Calculated properties

Q: What does GGA-PBEsol give for Cd2SSe (R3m) (remark: doubtful)?
A: The static εr is 11.0.

Q: What does GGA-PBEsol give for CrVBi2 (P-3m1)?
A: The average volume per atom is 21.7 Å^3/atom.

Task: estimate the SevenNet-l3i5 (machine-learned potential) result for cubic double perovskite Ba2ZnReO6.
Answer: average volume per atom 13.9 Å^3/atom

Task: estimate the PET-OMat-S+D3(BJ) (machine-learned potential) result for ZrTiCo2P2 (P-4m2).
Answer: B0 187 GPa

Task: estimate the MACE-MPA-0 (machine-learned potential) result for Cs3NbO8 (I-42m).
Answer: polycrystalline shear modulus in the Voigt-Reuss-Hill approximation 12.35 GPa, Young's modulus E in the Hill approximation 32.74 GPa, elastic constant C11 58.53 GPa, elastic constant C12 20.75 GPa, elastic constant C13 17.94 GPa and elastic constant C33 52.18 GPa

Task: estimate the GFN1-xTB (tight binding) result for 2H-SiC (P63mc) (started as wurtzite).
Answer: average volume per atom 11.3 Å^3/atom
In experiments on it, the volume is 10.34 Å³/atom (diffraction).

Task: estimate the PET-MAD-S 1.6+D3(BJ) (machine-learned potential) result for rhombohedral antimony selenide (R-3m).
Answer: polycrystalline shear modulus in the Voigt-Reuss-Hill approximation 22.14 GPa, Young's modulus E in the Hill approximation 55.61 GPa, elastic constant C11 77.42 GPa, elastic constant C12 21.61 GPa, elastic constant C13 24.72 GPa and elastic constant C33 50.40 GPa

Task: estimate the PET-MAD-S 1.6 (machine-learned potential) result for In2Al4NAs5 (P3m1).
Answer: polycrystalline shear modulus in the Voigt-Reuss-Hill approximation 37.25 GPa, Young's modulus E in the Hill approximation 95.35 GPa, elastic constant C11 124.7 GPa, elastic constant C12 48.28 GPa, elastic constant C13 38.41 GPa and elastic constant C33 150.8 GPa

Q: What does Tersoff (force field) give for SiGe (P3m1) (+2.4% biaxial strain in the (0001) plane)?
A: The average volume per atom is 22.1 Å^3/atom.

Task: estimate the GGA-PBE result for YCr4Ge2 (P42/mnm).
Answer: maximum spin magnetic moment on a single atom 0.000 μ_B

Q: What does PET-MAD-S 1.6+D3(BJ) (machine-learned potential) give for ZrPtS4 (P2/m) ((100)-plane biaxial strain: -3%, cell clamped out of plane)?
A: The total energy per atom referenced to zero strain is 17.91 meV per atom and the mean in-plane stress (negative in compression) is -4.951 GPa.

Q: What does MACE-MPA-0+D3(BJ) (machine-learned potential) give for MoCr2Si6 (C222) (under biaxial strain of +1% in the (010) plane)?
A: The total energy per atom referenced to zero strain is 4.101 meV per atom and the mean in-plane stress (negative in compression) is 5.245 GPa.

Q: What does PET-OMAD-S (machine-learned potential) give for Pb5SnS4Se2 (C2/m) (uniaxial strain ε = -1.5% along [010])?
A: The total energy per atom referenced to zero strain is 0.724 meV per atom and the uniaxial stress σ (positive in tension) is -0.593 GPa.

Task: estimate the GGA-PBE result for rocksalt tantalum carbide (Fm-3m) (ε = +1.5% along [111], all other strain components zero) (remark: doubtful: it includes the strain energy of another functional's geometry).
Answer: total energy per atom referenced to zero strain -3.024 meV per atom

Task: estimate the GGA-PBE result for Cu3VSe2S2 (Cmm2).
Answer: hole effective mass (harmonic mean over directions) 0.641 m0

Task: estimate the GGA-PBEsol result for Li4Fe3NiO8 (R-3m) (-3.6% biaxial strain in the (0001) plane).
Answer: average volume per atom 7.7 Å^3/atom

Q: What does r²SCAN give for Co (Fm-3m)?
A: The density of states N(E) averaged over approximately EF ± 0.2 eV is 0.657 states/eV per atom, the average Fermi velocity is 5.416 10⁵ m/s, the spin polarisation of the electronic states near the Fermi level is -60.72 % and the maximum spin magnetic moment on a single atom is 1.938 μ_B.
In the lab, Co (cubic close-packed (fcc), nanocrystalline, Fm-3m) shows an ordered moment of 1.8 μB (film, 21.6 nm, for Co, 300 K, SQUID magnetometry).

Q: What does MACE-MPA-0 (machine-learned potential) give for AgCu4NiSn2 (Amm2) (under biaxial strain of -0.5% in the (100) plane)?
A: The average volume per atom is 15.0 Å^3/atom.

Task: estimate the PET-OMat-S (machine-learned potential) result for LiNbCl6 (R-3) (-2.4% uniaxial strain along [0001]).
Answer: average volume per atom 25.7 Å^3/atom

Task: estimate the GGA-PBE result for Cu2SSe (P-6m2) (at 9 gigapascals).
Answer: length of lattice vector a 3.822 Å, lattice parameter c 16.37 Å, density 5.727 g/cm3, nearest-neighbor distance averaged over all atoms 2.246 Å, shortest Cu–neighbor distance in the first coordination shell 2.207 Å and d_max from Cu to its first coordination shell 2.387 Å

Q: What does rev-vdW-DF2 give for HgGeS2 (P-6m2) (at the lattice parameters of HgSnS2)?
A: The calculated E_gap is 0.00 eV.

Task: estimate the r²SCAN result for Sr2TiNbSe6 (P4/mmm) (remark: doubtful: it includes the strain energy of another functional's geometry).
Answer: formation energy -1.39 eV atom⁻¹

Q: What does SCAN give for a sheet of InS?
A: The electron affinity is 3.70 eV.

Q: What does PBE0@PBE give for BiIn2GaSe6 (R3) (strained +3.6% in shear between [11-20] and [0001])?
A: The calculated direct band gap is 2.117 eV.

Q: What does r2SCAN+D3(BJ) give for Hf2ZrSe4Te2 (P3m1)?
A: The density of states N(E) averaged over approximately EF ± 0.2 eV is 0.173 states/eV per atom.

Q: What does GGA-PBEsol give for ScCuSTe (Pmm2) (ε = -3% along [001], all other strain components zero)?
A: The lowest optical phonon frequency at Γ (imaginary shown as negative) is 86.34 1/cm.

Task: estimate the revTPSS result for Na5CoSO2 (P4/mmm) (under biaxial strain of -1.5% in the (001) plane).
Answer: magnetic moment 0.22 μB per atom

Q: What does GGA-PBE give for Ti2CN (R-3m) (uniaxial strain ε = +1.2% along [1-100])?
A: The density of states N(E) averaged over approximately EF ± 0.2 eV is 0.341 states/eV per atom, the average Fermi velocity is 5.842 10⁵ m/s, the total energy per atom referenced to zero strain is 1.914 meV per atom and the uniaxial stress σ (positive in tension) is 5.372 GPa.

Task: estimate the GGA-PBEsol result for CaFeH3 (Pm-3m).
Answer: average volume per atom 8.3 Å^3/atom

Q: What does r²SCAN give for cinnabar-type mercury telluride?
A: The B0 is 14 GPa.
In the lab, HgTe (F-43m) shows a bulk modulus of 42.2 GPa (quoted from Landolt-Börnstein).

Q: What does GGA-PBEsol give for Hf2Ti3SiCN3 (Imm2)?
A: The d_max from C to its first coordination shell is 2.262 Å.

Q: What does non-SCC DFTB (tight binding) give for α-cristobalite SiO2 (P41212) (-1.2% biaxial strain in the (001) plane)?
A: The average volume per atom is 13.1 Å^3/atom.
Experimentally, unstrained SiO2 (P41212) has a volume of 14.27 Å³/atom (296 K, diffraction).